First-principles data

Task: estimate the SCAN+rVV10 result for Sn substituting for Al (11-fold site) in Fe5Al8 (space group I-43m) (1 in 16).
Answer: mean density of states in a window of roughly ±0.4 eV centred on EF 0.386 states/eV per atom, spin polarization near EF -21.67 %, net spin magnetisation per cell 17.27 μ_B and highest spin magnetic moment among all atomic sites 2.364 μ_B

Q: What does rVV10 give for As (space group P2₁/c, No. 14)?
A: The mean atomic volume is 25 Å³/atom.
In the lab, As (R-3m) shows a volume of 21.53 Å³/atom (diffraction).